First-principles data

Within PBE+U, Hg2MnNiF10 [P21/c] is found to have a volume of 14.4 Å³/atom. CrB-type GaNd (biaxial ε∥ = -1%, (010) plane) was studied in PET-OMat-S (machine-learned potential), where its volume equals 26.2 Å³/atom. Measurements on unstrained GaNd (Cmcm) find a volume of 26.04 Å³/atom (diffraction).